Relaxed structures from a DFT study of Co on Nb's site in LiNbO3 (R3c)

They can include metastable forms and reference structures, such as a clean host or a free molecule. Learned potentials proposed many of the starting structures, and made any amorphous part.

A periodic cell (CoLi16Nb15O48, charge +4, net moment 2 μB), relaxed in HSE06 with forces of up to 0.33 eV/Å left:
80
Lattice="-5.1376 -8.8986 0 -10.2753 0 0 -5.1376 -2.9662 -9.2559" pbc="T T T"
Li -12.683 -7.424 -9.238
Li -10.31 -2.963 -9.204
Nb -15.149 -5.964 -8.715
Nb -10.224 -5.898 -8.579
Nb -18.054 -10.353 -8.491
Nb -12.92 -10.316 -8.545
O -14.443 -4.443 -7.823
O -9.396 -10.586 -7.659
O -6.85 -2.848 -7.703
O -14.517 -10.562 -7.612
O -12.162 -8.912 -7.595
O -17.404 -8.805 -7.61
O -14.337 -7.244 -7.634
O -9.123 -7.133 -7.637
O -11.787 -6.248 -7.599
O -9.728 -4.383 -7.628
O -11.885 -2.763 -7.614
Li -10.235 -8.821 -7.195
O -6.474 -5.752 -7.182
Li -12.653 -4.552 -7.087
Co -5.285 -3.292 -7.05
Li -15.448 -8.85 -6.932
Li -7.893 -4.346 -6.901
Nb -12.843 -7.469 -6.192
Nb -7.715 -7.447 -6.154
Nb -10.36 -2.886 -6.226
O -6.083 -4.845 -6.11
Li -10.353 -5.906 -5.481
O -11.441 -4.213 -5.36
O -16.081 -10.321 -5.29
O -13.837 -8.766 -5.317
O -8.736 -8.744 -5.264
O -16.341 -7.657 -5.306
O -11.17 -7.737 -5.306
O -13.4 -5.899 -5.322
O -8.415 -5.924 -5.275
O -8.708 -3.262 -5.34
O -4.314 -2.787 -5.175
O -5.364 -2.215 -5.1
Li -15.377 -5.936 -4.726
Li -7.981 -1.605 -4.543
Li -7.594 -10.202 -4.394
Nb -15.391 -8.849 -3.9
Nb -10.157 -8.657 -3.77
Nb -12.729 -4.61 -3.799
Nb -7.937 -4.501 -3.833
O -7.1 -2.938 -3.166
O -11.844 -9.143 -3.061
O -6.733 -5.707 -3.069
O -4.213 -4.662 -3.14
O -12.283 -2.948 -3.084
O -6.717 -9.124 -2.956
O -14.763 -7.371 -2.986
O -9.258 -1.288 -3.011
O -4.107 -1.216 -3.01
O -9.452 -4.57 -2.858
O -9.539 -7.273 -2.832
O -11.843 -5.849 -2.845
Li -10.354 -2.824 -2.45
Li -7.602 -7.391 -2.259
Li -5.103 -3.001 -2.324
Li -12.892 -7.438 -2.208
Nb -7.602 -1.432 -1.698
Nb -5.16 -5.89 -1.64
Nb -2.581 -1.462 -1.552
Nb -10.31 -5.897 -1.412
O -13.41 -8.871 -0.77
O -6.192 -7.178 -0.762
Li -15.392 -8.845 -0.719
O -8.35 -8.849 -0.686
O -13.817 -6.173 -0.704
O -5.729 -4.371 -0.733
O -8.635 -2.856 -0.748
O -3.549 -2.814 -0.713
O -11.187 -1.736 -0.714
O -6.047 -1.71 -0.728
O -11.26 -7.237 -0.616
O -8.64 -6.061 -0.598
O -11.017 -4.402 -0.495
Li -2.69 -4.519 -0.061

A periodic cell (CoLi16Nb15O48, charge +3, net moment 3 μB), relaxed in HSE06 with forces of up to 0.13 eV/Å left:
80
Lattice="-5.1376 -8.8986 0 -10.2753 0 0 -5.1376 -2.9662 -9.2559" pbc="T T T"
Li -12.701 -7.45 -9.229
Li -10.308 -2.962 -9.219
Nb -15.148 -5.915 -8.686
Nb -10.244 -5.904 -8.567
Nb -18.036 -10.342 -8.514
Nb -12.908 -10.341 -8.538
O -9.402 -10.573 -7.759
O -14.475 -4.427 -7.789
O -9.728 -4.365 -7.664
O -6.816 -2.802 -7.669
O -14.52 -10.562 -7.624
O -12.184 -8.881 -7.631
O -17.396 -8.787 -7.635
O -14.369 -7.241 -7.631
O -9.137 -7.149 -7.65
O -11.825 -6.23 -7.63
O -11.892 -2.758 -7.619
Li -10.249 -8.839 -7.181
O -6.495 -5.702 -7.138
Li -12.677 -4.55 -7.048
Li -15.45 -8.845 -6.928
Li -7.882 -4.313 -6.938
Co -5.254 -3.236 -6.868
Nb -12.846 -7.47 -6.2
Nb -7.723 -7.436 -6.161
Nb -10.358 -2.901 -6.234
O -6.107 -4.831 -6.035
O -11.44 -4.208 -5.355
O -8.702 -3.262 -5.364
O -16.077 -10.328 -5.302
O -13.849 -8.758 -5.327
O -8.71 -8.735 -5.271
O -11.182 -7.768 -5.327
O -16.351 -7.664 -5.314
O -13.402 -5.895 -5.334
O -8.443 -5.936 -5.272
O -4.087 -2.699 -5.255
O -5.225 -2.065 -5.178
Li -10.367 -5.942 -5.075
Li -15.367 -5.957 -4.726
Li -7.948 -1.601 -4.543
Li -7.67 -10.308 -4.44
Nb -15.417 -8.868 -3.888
Nb -7.899 -4.508 -3.868
Nb -10.164 -8.773 -3.816
Nb -12.774 -4.566 -3.82
O -7.092 -2.955 -3.169
O -11.872 -9.187 -3.099
O -6.733 -5.726 -3.071
O -4.237 -4.652 -3.138
O -6.741 -9.129 -2.967
O -14.769 -7.367 -3.02
O -12.26 -2.948 -3.046
O -9.265 -1.315 -3.033
O -4.098 -1.248 -2.95
O -9.606 -7.339 -2.897
O -11.853 -5.818 -2.91
O -9.433 -4.601 -2.91
Li -5.133 -2.979 -2.446
Li -10.335 -2.854 -2.419
Li -7.645 -7.403 -2.251
Li -12.897 -7.426 -2.232
Nb -7.617 -1.435 -1.699
Nb -5.165 -5.903 -1.643
Nb -10.308 -5.896 -1.455
Nb -2.571 -1.47 -1.537
O -13.412 -8.868 -0.786
O -6.186 -7.191 -0.758
O -8.642 -2.854 -0.752
O -8.342 -8.846 -0.678
O -11.269 -7.237 -0.652
O -13.799 -6.165 -0.748
O -5.73 -4.39 -0.725
O -3.525 -2.812 -0.681
O -11.176 -1.725 -0.686
O -6.056 -1.717 -0.741
O -8.646 -6.087 -0.65
O -10.99 -4.407 -0.531
Li -15.369 -8.814 -0.405
Li -2.68 -4.522 -0.075

A periodic cell (CoLi16Nb15O48, charge +1, net moment 7 μB), relaxed in HSE06 with forces of up to 0.11 eV/Å left:
80
Lattice="-5.1376 -8.8986 0 -10.2753 0 0 -5.1376 -2.9662 -9.2559" pbc="T T T"
Nb -10.273 -5.929 -8.568
Nb -18.008 -10.374 -8.529
Nb -12.834 -10.406 -8.527
Nb -15.393 -5.91 -8.529
O -14.49 -10.617 -7.66
O -9.368 -10.566 -7.663
O -17.357 -8.843 -7.658
O -14.393 -7.243 -7.658
O -9.242 -7.211 -7.675
O -11.899 -6.196 -7.679
O -14.74 -4.403 -7.661
O -9.685 -4.4 -7.673
O -6.719 -2.833 -7.662
O -12.187 -8.905 -7.634
O -6.747 -6.108 -7.638
O -11.892 -2.791 -7.635
Li -15.411 -8.9 -6.954
Li -10.212 -8.816 -7.041
Li -12.801 -4.545 -7.034
Li -7.806 -4.437 -7.035
Co -5.139 -2.964 -6.478
Nb -12.858 -7.44 -6.238
Nb -7.679 -7.411 -6.239
Nb -10.294 -2.94 -6.237
O -16.057 -10.33 -5.353
O -13.856 -8.74 -5.355
O -8.727 -8.685 -5.358
O -11.2 -7.704 -5.356
O -13.436 -5.902 -5.358
O -8.282 -5.843 -5.364
O -11.355 -4.252 -5.367
O -8.672 -3.213 -5.352
O -10.965 -10.462 -5.32
O -16.337 -7.628 -5.346
O -6.012 -4.265 -5.32
O -13.853 -3.074 -5.316
Li -10.277 -5.929 -4.67
Li -7.724 -10.311 -4.607
Li -15.342 -5.947 -4.606
Li -7.757 -1.528 -4.605
Nb -15.411 -8.896 -3.912
Nb -10.256 -8.834 -3.885
Nb -12.795 -4.491 -3.883
Nb -7.77 -4.467 -3.883
O -4.214 -4.661 -3.094
O -7.063 -2.924 -3.09
O -4.135 -1.322 -3.09
O -11.892 -9.106 -3.029
O -6.777 -9.128 -3.047
O -14.786 -7.368 -3.044
O -9.618 -7.356 -3.005
O -11.835 -5.79 -3.007
O -6.727 -5.751 -3.025
O -9.374 -4.655 -3.009
O -12.206 -2.952 -3.023
O -9.262 -1.308 -3.045
Li -12.858 -7.434 -2.282
Li -7.68 -7.423 -2.282
Li -5.135 -2.968 -2.347
Li -10.28 -2.94 -2.283
Nb -5.148 -5.932 -1.608
Nb -7.704 -1.472 -1.609
Nb -2.566 -1.487 -1.607
Nb -10.278 -5.932 -1.536
O -13.47 -8.854 -0.729
O -8.335 -8.864 -0.731
O -11.278 -7.247 -0.689
O -6.149 -7.238 -0.728
O -13.79 -6.15 -0.725
O -8.643 -6.143 -0.681
O -10.914 -4.411 -0.687
O -5.766 -4.407 -0.738
O -8.711 -2.783 -0.732
O -3.58 -2.791 -0.739
O -11.214 -1.704 -0.722
O -6.075 -1.704 -0.73
Li -15.412 -8.896 -0.019
Li -7.698 -4.445 -0.001
Li -2.573 -4.441 0
Li -5.141 -0.003 0.001

A periodic cell (CoLi16Nb15O48, net moment 6 μB), relaxed in HSE06 with forces of up to 0.16 eV/Å left:
80
Lattice="-5.1376 -8.8986 0 -10.2753 0 0 -5.1376 -2.9662 -9.2559" pbc="T T T"
Li -15.411 -11.843 -9.246
Li -5.124 -2.976 -9.201
Nb -10.288 -5.918 -8.556
Nb -18.001 -10.368 -8.528
Nb -12.803 -10.428 -8.505
Nb -15.396 -5.913 -8.534
O -14.47 -10.615 -7.658
O -9.333 -10.536 -7.665
O -12.188 -8.873 -7.667
O -17.338 -8.833 -7.665
O -14.393 -7.255 -7.669
O -9.248 -7.211 -7.679
O -11.898 -6.158 -7.662
O -14.751 -4.425 -7.702
O -9.651 -4.401 -7.681
O -11.843 -2.781 -7.665
O -6.754 -6.11 -7.631
O -6.681 -2.801 -7.62
Li -10.219 -8.829 -7.056
Li -15.404 -8.912 -6.964
Li -7.753 -4.412 -7.014
Li -12.869 -4.429 -6.925
Co -5.002 -2.973 -6.337
Nb -12.863 -7.447 -6.249
Nb -7.69 -7.416 -6.245
Nb -10.288 -2.958 -6.234
O -16.055 -10.342 -5.351
O -13.862 -8.743 -5.365
O -8.731 -8.71 -5.372
O -11.206 -7.725 -5.369
O -8.284 -5.861 -5.354
O -11.291 -4.279 -5.369
O -13.79 -3.209 -5.379
O -8.651 -3.21 -5.359
O -10.961 -10.46 -5.277
O -16.346 -7.633 -5.344
O -13.45 -5.933 -5.346
O -6.031 -4.3 -5.277
Li -2.643 -1.508 -4.672
Li -15.355 -5.97 -4.599
Li -10.348 -5.907 -4.605
Li -7.758 -1.532 -4.639
Nb -15.428 -8.903 -3.915
Nb -10.262 -8.841 -3.891
Nb -7.765 -4.471 -3.895
Nb -12.87 -4.425 -3.94
O -11.838 -5.737 -3.062
O -12.227 -2.917 -3.052
O -7.043 -2.926 -3.112
O -4.139 -1.296 -3.057
O -11.896 -9.096 -3.026
O -6.775 -9.107 -3.03
O -14.793 -7.375 -3.049
O -9.627 -7.34 -3.03
O -6.741 -5.757 -3.002
O -4.219 -4.679 -3.046
O -9.374 -4.638 -3.017
O -9.265 -1.311 -3.049
Li -12.84 -7.38 -2.327
Li -7.709 -7.4 -2.253
Li -10.292 -2.953 -2.296
Li -5.134 -2.958 -2.341
Nb -10.295 -5.916 -1.563
Nb -5.149 -5.936 -1.599
Nb -7.715 -1.471 -1.614
Nb -2.568 -1.482 -1.607
O -8.704 -2.8 -0.753
O -13.478 -8.871 -0.717
O -8.333 -8.862 -0.716
O -6.143 -7.255 -0.718
O -11.295 -7.244 -0.735
O -13.787 -6.15 -0.728
O -8.663 -6.15 -0.709
O -10.933 -4.4 -0.714
O -5.774 -4.417 -0.722
O -3.58 -2.79 -0.744
O -11.215 -1.701 -0.725
O -6.076 -1.707 -0.737
Li -7.716 -4.475 -0.012
Li -2.578 -4.435 -0.01

A periodic cell (CoLi16Nb15O48, charge -1, net moment 5 μB), relaxed in HSE06 with forces of up to 0.16 eV/Å left:
80
Lattice="-5.1376 -8.8986 0 -10.2753 0 0 -5.1376 -2.9662 -9.2559" pbc="T T T"
Li -5.114 -2.958 -9.134
Nb -17.993 -10.369 -8.549
Nb -12.81 -10.419 -8.516
Nb -15.41 -5.923 -8.528
Nb -10.275 -5.906 -8.546
O -14.476 -10.608 -7.665
O -9.317 -10.578 -7.667
O -17.341 -8.851 -7.668
O -12.187 -8.872 -7.665
O -14.4 -7.264 -7.669
O -9.265 -7.241 -7.691
O -11.897 -6.159 -7.66
O -6.778 -6.163 -7.653
O -14.782 -4.451 -7.661
O -9.625 -4.417 -7.658
O -11.826 -2.788 -7.694
O -6.681 -2.781 -7.637
Li -10.214 -8.876 -7.077
Li -15.422 -8.908 -6.962
Li -12.89 -4.392 -6.914
Li -7.597 -4.423 -6.887
Co -5.067 -3.016 -6.263
Nb -12.856 -7.436 -6.248
Nb -7.73 -7.418 -6.235
Nb -10.287 -2.954 -6.238
O -16.068 -10.338 -5.358
O -8.756 -8.761 -5.389
O -13.873 -8.737 -5.368
O -11.22 -7.732 -5.359
O -11.306 -4.27 -5.383
O -13.799 -3.211 -5.363
O -10.988 -10.487 -5.258
O -16.373 -7.634 -5.337
O -13.469 -5.932 -5.35
O -8.379 -5.931 -5.349
O -6.231 -4.331 -5.326
O -8.685 -3.177 -5.326
Li -5.154 -5.891 -4.682
Li -2.65 -1.519 -4.704
Li -10.266 -5.825 -4.565
Li -7.792 -1.497 -4.622
Nb -7.592 -4.436 -3.979
Nb -15.428 -8.886 -3.916
Nb -10.257 -8.85 -3.892
Nb -12.874 -4.416 -3.946
O -11.835 -5.732 -3.083
O -9.329 -4.699 -3.058
O -9.27 -1.306 -3.052
O -4.144 -1.311 -3.053
O -11.896 -9.1 -3.024
O -6.777 -9.103 -3.025
O -14.774 -7.386 -3.038
O -9.608 -7.379 -3.018
O -6.699 -5.78 -3.009
O -4.211 -4.673 -3.037
O -12.215 -2.916 -3.044
O -7.059 -2.906 -3.039
Li -10.234 -3.007 -2.373
Li -12.792 -7.363 -2.305
Li -7.7 -7.389 -2.264
Li -5.124 -2.955 -2.317
Nb -10.242 -5.863 -1.622
Nb -5.151 -5.932 -1.604
Nb -7.717 -1.475 -1.605
Nb -2.555 -1.48 -1.606
O -11.287 -7.203 -0.774
O -13.485 -8.864 -0.723
O -8.338 -8.859 -0.723
O -6.134 -7.252 -0.713
O -13.784 -6.139 -0.728
O -8.643 -6.141 -0.711
O -10.918 -4.38 -0.738
O -5.773 -4.414 -0.726
O -8.71 -2.79 -0.731
O -3.581 -2.787 -0.742
O -11.222 -1.686 -0.701
O -6.078 -1.695 -0.715
Li -10.29 -8.83 -0.02
Li -7.707 -4.467 -0.013
Li -12.839 -4.447 -0.002

A periodic cell (CoLi16Nb15O48, charge +6, net moment 2 μB), relaxed in DD-RSH-CAM with forces of up to 0.59 eV/Å left:
80
Lattice="-5.1376 -8.8986 0 -10.2753 0 0 -5.1376 -2.9662 -9.2559" pbc="T T T"
Li -12.615 -7.396 -9.254
Li -10.337 -3.007 -9.166
Nb -15.028 -6.019 -8.837
Nb -13.068 -10.204 -8.642
Nb -10.228 -5.91 -8.563
Nb -17.99 -10.31 -8.53
O -14.34 -4.509 -7.881
O -9.415 -10.547 -7.679
O -6.954 -2.908 -7.697
O -14.553 -10.565 -7.614
O -12.183 -9.02 -7.553
O -17.432 -8.792 -7.604
O -14.317 -7.241 -7.648
O -9.095 -7.093 -7.593
O -11.773 -6.328 -7.588
O -9.81 -4.382 -7.594
O -11.903 -2.716 -7.608
Co -5.117 -3.207 -7.457
Li -10.294 -8.829 -7.234
O -6.323 -5.696 -7.101
Li -12.607 -4.588 -7.08
Li -15.449 -8.802 -6.935
Li -8.108 -4.372 -6.783
Nb -12.825 -7.48 -6.165
O -6.032 -4.786 -6.247
Nb -10.404 -2.875 -6.207
Nb -7.772 -7.493 -6.095
Li -10.345 -5.902 -5.461
O -11.491 -4.186 -5.353
O -16.103 -10.325 -5.251
O -13.869 -8.759 -5.314
O -11.173 -7.759 -5.277
O -16.376 -7.652 -5.299
O -13.381 -5.946 -5.283
O -8.354 -5.886 -5.293
O -8.755 -3.271 -5.327
O -8.739 -8.752 -5.199
O -4.231 -2.742 -5.147
O -5.323 -2.301 -5.075
Li -8.004 -1.614 -4.55
Li -15.321 -6.015 -4.526
Li -7.596 -10.22 -4.324
Nb -15.395 -8.863 -3.936
Nb -12.751 -4.594 -3.792
Nb -7.954 -4.483 -3.79
Nb -10.152 -8.664 -3.721
O -7.139 -2.919 -3.177
O -4.209 -4.69 -3.137
O -11.836 -9.134 -3.026
O -14.833 -7.378 -2.971
O -6.74 -5.67 -3.046
O -12.302 -2.956 -3.029
O -9.26 -1.246 -2.984
O -6.676 -9.159 -2.899
O -9.487 -4.571 -2.86
O -4.085 -1.175 -2.931
O -9.538 -7.278 -2.796
O -11.867 -5.845 -2.838
Li -10.354 -2.817 -2.604
Li -7.555 -7.398 -2.351
Li -5.106 -3.003 -2.321
Li -12.954 -7.427 -2.237
Nb -7.567 -1.395 -1.706
Nb -5.174 -5.9 -1.606
Nb -10.377 -5.881 -1.48
Nb -2.547 -1.478 -1.506
Li -15.384 -8.856 -1.143
O -13.407 -8.869 -0.779
O -6.214 -7.164 -0.756
O -8.56 -2.92 -0.809
O -13.821 -6.183 -0.706
O -5.691 -4.368 -0.705
O -3.532 -2.789 -0.653
O -6.056 -1.728 -0.704
O -8.28 -8.866 -0.583
O -11.278 -7.212 -0.594
O -8.684 -5.999 -0.608
O -11.159 -1.735 -0.64
O -11.008 -4.413 -0.511
Li -2.695 -4.509 -0.05

A periodic cell (CoLi16Nb15O48, charge +4, net moment 2 μB), relaxed in DD-RSH-CAM with forces of up to 0.15 eV/Å left:
80
Lattice="-5.1376 -8.8986 0 -10.2753 0 0 -5.1376 -2.9662 -9.2559" pbc="T T T"
Li -12.659 -7.482 -9.22
Li -10.284 -2.954 -9.207
Nb -15.07 -5.913 -8.811
Nb -10.241 -5.903 -8.574
Nb -12.877 -10.373 -8.52
Nb -18.013 -10.304 -8.516
O -14.579 -4.351 -7.92
O -9.371 -10.469 -7.754
O -9.762 -4.37 -7.655
O -6.75 -2.844 -7.73
O -14.479 -10.622 -7.607
O -12.211 -8.903 -7.6
O -17.398 -8.767 -7.616
O -14.351 -7.161 -7.629
O -9.113 -7.106 -7.626
O -11.803 -6.247 -7.623
O -11.9 -2.727 -7.598
Li -10.284 -8.8 -7.209
Li -12.707 -4.539 -7.118
O -6.421 -5.707 -7.032
Li -7.989 -4.183 -6.966
Li -15.438 -8.83 -6.927
Co -5.14 -3.105 -6.927
Nb -12.858 -7.46 -6.198
Nb -10.387 -2.903 -6.231
Nb -7.783 -7.5 -6.11
O -6.116 -4.878 -6.101
O -11.446 -4.21 -5.354
O -8.726 -3.305 -5.355
O -16.056 -10.332 -5.287
O -8.773 -8.787 -5.259
O -13.884 -8.719 -5.331
O -11.195 -7.752 -5.312
O -16.402 -7.672 -5.296
O -13.403 -5.894 -5.32
Li -10.367 -5.912 -5.28
O -4.07 -2.875 -5.325
O -8.416 -5.959 -5.247
O -5.189 -2.3 -5.21
Li -8.011 -1.617 -4.558
Li -15.325 -6.056 -4.536
Li -7.625 -10.288 -4.394
Nb -15.421 -8.874 -3.883
Nb -10.173 -8.709 -3.779
Nb -12.766 -4.59 -3.808
Nb -7.941 -4.502 -3.818
O -7.13 -2.942 -3.183
O -11.867 -9.158 -3.083
O -6.739 -5.69 -3.051
O -4.224 -4.692 -3.118
O -12.303 -2.944 -3.077
O -6.745 -9.15 -2.979
O -14.81 -7.36 -3.021
O -9.264 -1.287 -3.026
O -4.118 -1.224 -2.978
O -9.588 -7.317 -2.854
O -11.848 -5.797 -2.863
O -9.449 -4.59 -2.852
Li -10.388 -2.819 -2.51
Li -5.135 -3.003 -2.44
Li -12.924 -7.403 -2.229
Li -7.609 -7.408 -2.239
Nb -7.58 -1.388 -1.719
Nb -5.158 -5.903 -1.62
Nb -2.589 -1.477 -1.558
Nb -10.293 -5.898 -1.418
O -13.389 -8.863 -0.788
O -6.188 -7.179 -0.756
O -8.572 -2.869 -0.775
O -8.321 -8.865 -0.687
O -13.793 -6.16 -0.747
O -5.709 -4.392 -0.705
O -3.545 -2.794 -0.683
O -11.186 -1.782 -0.739
O -6.057 -1.721 -0.742
O -11.267 -7.221 -0.624
O -8.658 -6.109 -0.599
O -10.969 -4.407 -0.5
Li -15.402 -8.865 -0.399
Li -2.673 -4.508 -0.081

A periodic cell (CoLi16Nb15O48, charge +4, net moment 4 μB), relaxed in DD-RSH-CAM with forces of up to 0.35 eV/Å left:
80
Lattice="-5.1376 -8.8986 0 -10.2753 0 0 -5.1376 -2.9662 -9.2559" pbc="T T T"
Li -12.657 -7.498 -9.22
Li -10.291 -2.958 -9.214
Nb -15.038 -5.909 -8.8
Nb -10.246 -5.9 -8.567
Nb -18.007 -10.315 -8.528
Nb -12.916 -10.343 -8.521
O -14.472 -4.413 -7.856
O -9.393 -10.531 -7.797
O -9.763 -4.362 -7.652
O -14.507 -10.592 -7.606
O -12.221 -8.869 -7.635
O -17.417 -8.783 -7.62
O -14.361 -7.187 -7.631
O -9.121 -7.108 -7.613
O -11.797 -6.232 -7.603
O -6.811 -2.775 -7.623
O -11.9 -2.731 -7.61
Li -10.289 -8.822 -7.232
Li -12.688 -4.546 -7.073
O -6.398 -5.695 -7.047
Li -8.016 -4.13 -6.955
Co -5.159 -3.13 -6.986
Li -15.445 -8.812 -6.943
Nb -12.86 -7.468 -6.192
Nb -10.404 -2.895 -6.228
Nb -7.782 -7.5 -6.11
O -6.099 -4.846 -6.131
O -11.465 -4.205 -5.358
O -16.079 -10.336 -5.28
O -13.882 -8.732 -5.328
O -11.199 -7.778 -5.319
O -16.396 -7.672 -5.307
O -13.4 -5.913 -5.303
Li -10.374 -5.926 -5.289
O -8.749 -3.3 -5.349
O -4.016 -2.812 -5.31
O -8.752 -8.781 -5.244
O -8.405 -5.952 -5.25
O -5.149 -2.198 -5.203
Li -7.994 -1.626 -4.571
Li -15.317 -6.054 -4.519
Li -2.523 -1.444 -4.399
Nb -15.428 -8.883 -3.889
Nb -10.165 -8.75 -3.785
Nb -12.778 -4.572 -3.807
Nb -7.942 -4.505 -3.823
O -7.129 -2.946 -3.195
O -11.865 -9.185 -3.093
O -6.742 -5.69 -3.051
O -4.232 -4.689 -3.119
O -6.736 -9.158 -2.959
O -14.824 -7.367 -3.015
O -12.283 -2.952 -3.038
O -9.267 -1.29 -3.024
O -9.616 -7.337 -2.865
O -11.865 -5.79 -2.869
O -9.454 -4.596 -2.863
O -4.097 -1.223 -2.934
Li -5.132 -2.994 -2.483
Li -10.375 -2.833 -2.508
Li -12.924 -7.401 -2.246
Li -7.633 -7.408 -2.236
Nb -7.575 -1.405 -1.725
Nb -5.168 -5.901 -1.615
Nb -2.573 -1.476 -1.529
Nb -10.312 -5.891 -1.437
O -13.389 -8.874 -0.801
O -8.561 -2.887 -0.787
O -6.196 -7.175 -0.746
O -13.805 -6.168 -0.747
O -5.707 -4.392 -0.696
O -3.52 -2.792 -0.655
O -11.162 -1.751 -0.687
O -6.051 -1.728 -0.745
O -8.306 -8.866 -0.649
O -11.285 -7.221 -0.633
O -8.673 -6.116 -0.625
Li -15.371 -8.837 -0.525
O -10.961 -4.407 -0.505
Li -2.666 -4.507 -0.087

A periodic cell (CoLi16Nb15O48, charge +3, net moment 1 μB), relaxed in DD-RSH-CAM with forces of up to 0.19 eV/Å left:
80
Lattice="-5.1376 -8.8986 0 -10.2753 0 0 -5.1376 -2.9662 -9.2559" pbc="T T T"
Li -15.434 -11.848 -9.213
Li -12.694 -7.461 -9.24
Nb -15.151 -5.931 -8.71
Nb -10.242 -5.893 -8.569
Nb -18.046 -10.369 -8.502
Nb -12.895 -10.37 -8.522
O -14.474 -4.43 -7.846
O -9.418 -10.669 -7.729
O -9.739 -4.367 -7.662
O -6.798 -2.782 -7.711
O -14.521 -10.589 -7.616
O -12.207 -8.88 -7.631
O -17.453 -8.827 -7.617
O -14.357 -7.215 -7.643
O -9.118 -7.12 -7.648
O -11.805 -6.239 -7.631
O -11.894 -2.753 -7.613
Li -10.273 -8.849 -7.164
O -6.458 -5.639 -7.19
Li -12.684 -4.559 -7.05
Li -7.858 -4.272 -6.973
Li -15.455 -8.854 -6.941
Co -5.163 -3.253 -6.897
Nb -12.843 -7.472 -6.212
Nb -7.75 -7.434 -6.154
Nb -10.348 -2.9 -6.233
O -6.029 -4.768 -6.135
O -16.052 -10.333 -5.303
O -13.866 -8.726 -5.328
O -8.743 -8.705 -5.267
O -11.188 -7.792 -5.327
O -16.375 -7.659 -5.339
O -13.364 -5.907 -5.337
O -8.402 -5.923 -5.254
O -11.423 -4.201 -5.343
O -8.712 -3.276 -5.348
O -3.862 -2.772 -5.219
O -5.069 -2.31 -5.183
Li -10.367 -5.934 -5.06
Li -15.349 -5.955 -4.738
Li -7.984 -1.582 -4.529
Li -7.646 -10.3 -4.429
Nb -15.427 -8.856 -3.899
Nb -10.177 -8.762 -3.796
Nb -12.775 -4.543 -3.823
Nb -7.932 -4.483 -3.831
O -7.134 -2.936 -3.155
O -11.86 -9.198 -3.079
O -6.745 -5.682 -3.067
O -4.219 -4.673 -3.123
O -6.742 -9.137 -2.987
O -14.811 -7.353 -3.029
O -12.257 -2.953 -3.026
O -9.265 -1.274 -3.037
O -4.089 -1.231 -2.971
O -9.643 -7.331 -2.889
O -11.867 -5.788 -2.897
O -9.451 -4.599 -2.88
Li -5.141 -2.977 -2.498
Li -10.35 -2.815 -2.422
Li -12.929 -7.418 -2.234
Li -7.65 -7.398 -2.243
Nb -7.626 -1.431 -1.683
Nb -5.177 -5.896 -1.639
Nb -2.573 -1.469 -1.544
Nb -10.333 -5.899 -1.431
O -13.415 -8.867 -0.786
O -6.219 -7.161 -0.775
O -8.658 -2.843 -0.765
O -8.332 -8.85 -0.692
O -13.843 -6.19 -0.714
O -5.713 -4.386 -0.719
O -3.54 -2.782 -0.681
O -11.182 -1.727 -0.707
O -6.079 -1.72 -0.728
O -11.307 -7.227 -0.633
O -8.694 -6.099 -0.637
O -11.005 -4.414 -0.501
Li -15.422 -8.824 -0.359
Li -2.707 -4.528 -0.082

A periodic cell (CoLi16Nb15O48, charge +3, net moment 3 μB), relaxed in DD-RSH-CAM with forces of up to 0.37 eV/Å left:
80
Lattice="-5.1376 -8.8986 0 -10.2753 0 0 -5.1376 -2.9662 -9.2559" pbc="T T T"
Li -12.696 -7.456 -9.234
Li -10.306 -2.965 -9.221
Nb -15.139 -5.918 -8.69
Nb -10.242 -5.906 -8.567
Nb -18.034 -10.333 -8.516
Nb -12.91 -10.348 -8.526
O -9.397 -10.587 -7.77
O -14.487 -4.426 -7.807
O -9.745 -4.37 -7.662
O -6.815 -2.778 -7.656
O -14.511 -10.58 -7.618
O -12.201 -8.881 -7.63
O -17.423 -8.784 -7.63
O -14.357 -7.221 -7.635
O -9.137 -7.134 -7.645
O -11.812 -6.241 -7.632
O -11.886 -2.732 -7.621
Li -10.249 -8.838 -7.203
O -6.495 -5.7 -7.126
Li -12.68 -4.55 -7.064
Li -15.457 -8.841 -6.929
Li -7.883 -4.307 -6.931
Co -5.24 -3.227 -6.885
Nb -12.839 -7.471 -6.2
Nb -7.737 -7.431 -6.154
Nb -10.361 -2.904 -6.234
O -6.111 -4.815 -6.039
O -11.454 -4.193 -5.357
O -8.726 -3.283 -5.355
O -16.051 -10.335 -5.3
O -13.863 -8.73 -5.327
O -8.727 -8.716 -5.26
O -11.193 -7.775 -5.318
O -16.381 -7.679 -5.308
O -13.376 -5.905 -5.327
O -8.442 -5.942 -5.258
O -4.053 -2.722 -5.294
O -5.183 -2.093 -5.198
Li -10.369 -5.938 -5.078
Li -15.376 -5.955 -4.747
Li -7.977 -1.603 -4.537
Li -7.671 -10.312 -4.448
Nb -15.423 -8.865 -3.893
Nb -7.902 -4.511 -3.858
Nb -10.161 -8.774 -3.806
Nb -12.771 -4.564 -3.815
O -7.123 -2.957 -3.168
O -11.854 -9.211 -3.088
O -6.735 -5.709 -3.063
O -4.22 -4.665 -3.131
O -6.729 -9.148 -2.968
O -14.798 -7.369 -3.019
O -12.268 -2.956 -3.041
O -9.259 -1.289 -3.028
O -4.082 -1.235 -2.954
O -9.624 -7.35 -2.883
O -11.843 -5.794 -2.896
O -9.42 -4.618 -2.898
Li -5.138 -2.978 -2.471
Li -10.328 -2.848 -2.427
Li -12.905 -7.417 -2.233
Li -7.638 -7.408 -2.247
Nb -7.615 -1.431 -1.697
Nb -5.168 -5.904 -1.64
Nb -2.565 -1.474 -1.535
Nb -10.305 -5.899 -1.444
O -13.393 -8.865 -0.791
O -6.183 -7.179 -0.764
O -8.315 -8.855 -0.676
O -13.809 -6.175 -0.748
O -5.714 -4.397 -0.718
O -8.652 -2.835 -0.747
O -3.532 -2.789 -0.673
O -11.181 -1.737 -0.682
O -6.068 -1.737 -0.743
O -11.277 -7.221 -0.642
O -8.656 -6.109 -0.64
O -10.967 -4.411 -0.53
Li -15.359 -8.811 -0.448
Li -2.685 -4.518 -0.08
